LiV$_2$Ru$_4$As (P4/mmm); r2SCAN; bulk modulus K 240 GPa
TiMnIrPt (F$\bar{4}$3m); r2SCAN+rVV10; volume 15 Å³ per atom
MgAuGa (P$\bar{6}$2m); r2SCAN; E$_{form}$ -0.4 eV atom⁻¹
potassium hexafluorohafnate (K$_2$HfF$_6$) (P$\bar{3}$m1); HSE06; calculated smallest direct band-gap energy E$_g$,dir 9.33 eV; crystallographic density D$_x$ 4.14 g/cm^3; vs measured: K2HfF6 (C2/c): density = 4.76 g/cm³
TiRb$_2$I$_6$ (Fm$\bar{3}$m); r2SCAN+rVV10; E$_{form}$ -1.3 eV atom⁻¹
Li$_3$CuS$_2$ (Ibam); r2SCAN; net spin moment 0.0 μ_B/atom
YFe$_3$CoB$_4$ (P2$_1$/m), NSP calculation; r2SCAN; E$_{form}$ -0.3 eV atom⁻¹
Mn$_2$CuPSe (P$\bar{6}$m2); r2SCAN; crystallographic density D$_x$ 5.65 g/cm^3; E$_{coh}$ per atom 3.75 eV atom⁻¹; density of states at the Fermi energy 0.047 per eV per atom
KCoFeS2 (C222); r2SCAN; net spin moment 0.0 μ_B/atom
Cs$_2$TlVS$_4$ (I$\bar{4}$2m); PBE; crystallographic density D$_x$ 3.96 g/cm^3; energy relative to competing phases 31 meV per atom; E$_{coh}$ per atom 3.63 eV atom⁻¹
YScPt (Pnma); r2SCAN; crystallographic density D$_x$ 8.09 g/cm^3; energy relative to competing phases -29 meV per atom; E$_{coh}$ per atom 5.67 eV atom⁻¹; density of states at the Fermi energy 0.95 per eV per atom
La2Ir5B4 (Fmmm); r2SCAN; bulk modulus K 218 GPa
AuMo$_2$S$_4$Br (Pmm2); r2SCAN+rVV10 (remark: without LO-TO splitting); ω$_{max}$(Γ) 472 cm^-1
SrAg$_5$ (P6/mmm); r2SCAN; crystallographic density D$_x$ 8.02 g/cm^3; energy relative to competing phases -34 meV per atom; E$_{coh}$ per atom 2.87 eV atom⁻¹; density of states at the Fermi energy 0.38 per eV per atom; vs measured: density = 8.16 g/cm³ (hexagonal)
olivine-type calcium orthogermanate; r2SCAN; E$_{form}$ -2.8 eV atom⁻¹
V$_2$MoRe (Fm$\bar{3}$m); r2SCAN; volume 14 Å³ per atom
lanthanum(III) telluride (La$_2$Te$_3$) (R$\bar{3}$c); r2SCAN+D4; crystallographic density D$_x$ 6.35 g/cm^3; energy relative to competing phases 77 meV per atom; vs measured: La2Te3 (Th3P4-defect structure, I-43d): density = 6.6 g/cm³
BeWN$_2$ (R3m); r2SCANh; net spin moment 0.0 μ_B/atom
RbCdIn2P3 (Ama2); r2SCAN; crystallographic density D$_x$ 4.41 g/cm^3; energy relative to competing phases 22 meV per atom; E$_{coh}$ per atom 2.79 eV atom⁻¹
Ce3B12N2 (I4/mmm); r2SCAN; max. atomic moment 0.97 Bohr magnetons; saturation magnetic polarisation J$_s$ 0.17 T; magnitude of the spin polarization at the Fermi level 70 %
NaHCl2 (P63/mmc); rev-vdW-DF2; volume 24 Å³ per atom
BeB$_7$ (Cm); r2SCAN+rVV10; crystallographic density D$_x$ 2.40 g/cm^3; energy relative to competing phases -51 meV per atom; E$_{coh}$ per atom 6.09 eV atom⁻¹
Ba$_3$SiS$_5$ (I4/mcm); PBE; volume 27 Å³ per atom; vs measured: Ba3SiS5 (Pnma): volume = 27.44 Å³/atom (diffraction)
Ag2GeTe3 (Cc), gap: HSE06, wavelength: 589, thickness: 500; r2SCAN+rVV10; calculated E$_P$ at the smallest direct gap 1.70 eV
K$_2$CrVF$_6$ (Fm$\bar{3}$m); r2SCAN; calculated E$_g$ 1.0 eV
CuCoMnF6 (C2); r2SCAN+U; E$_{form}$ -2.3 eV atom⁻¹
CuVO$_4$ (Imma); r2SCAN+U; crystallographic density D$_x$ 4.54 g/cm^3; energy relative to competing phases 76 meV per atom
K$_2$MnCrO$_4$ (I$\bar{4}$); PBE; calculated smallest direct band-gap energy E$_g$,dir 0.97 eV
Pd2CuSn (Fm-3m), compare: mixture; RPBE against the same mixture; RPBE formation energy with respect to the mixture of competing phases 8 meV per atom
LaNiAl$_2$ (Pmma); r2SCAN; crystallographic density D$_x$ 5.32 g/cm^3; E$_{coh}$ per atom 4.51 eV atom⁻¹; density of states at the Fermi energy 0.746 per eV per atom
ordered Cs$_{0.4}$K$_{0.6}$ZnAs (Amm2); r2SCAN+rVV10; crystallographic density D$_x$ 4.32 g/cm^3; energy relative to competing phases 25 meV per atom; E$_{coh}$ per atom 2.43 eV atom⁻¹
TlAlCrF$_7$ (Cmcm); r2SCAN+rVV10; E$_{form}$ -3.2 eV atom⁻¹